Computed values

1. LaZrTaO6 (space group P-31c, #163): LDA reciprocal of the direction-averaged inverse hole effective mass 1.902 m0
2. ZnGeN2 (space group I-42d): HSE06 calculated lowest direct band-gap energy E_dir 3.017 eV; vs experiment: ZnGeN2 (Pna21): band gap 3.2 eV (powder, diffuse reflectance at room temperature)
3. potassium peroxydicarbonate (space group R-3c, #167): r²SCAN enthalpy of formation -1.44 eV atom⁻¹
4. FeBi2 (space group Pnnm, #58): optB88-vdW D(E) averaged from about 0.2 eV below to about 0.2 eV above E_F 0.927 states/eV per atom, spin polarization near E_F -42.07 %, maximum local spin moment 2.043 μ_B
5. Li4OI2 (space group I4/mmm, #139): PBEsol (remark: doubtful) reciprocal of the direction-averaged inverse hole effective mass 1.065 m0
6. Li4AgCl5 (space group R-3m, #166): HSE06 calculated band gap 4.82 eV
7. La2InGe (space group Fm-3m): r²SCAN calculated band gap 0.00 eV
8. LiAg5In2Al4Se12 (space group I-4): MACE-MPA-0 (machine-learned potential) G_Hill 14.47 GPa, E_VRH 39.10 GPa, C11 59.07 GPa, C12 37.48 GPa, C13 38.31 GPa, C33 50.06 GPa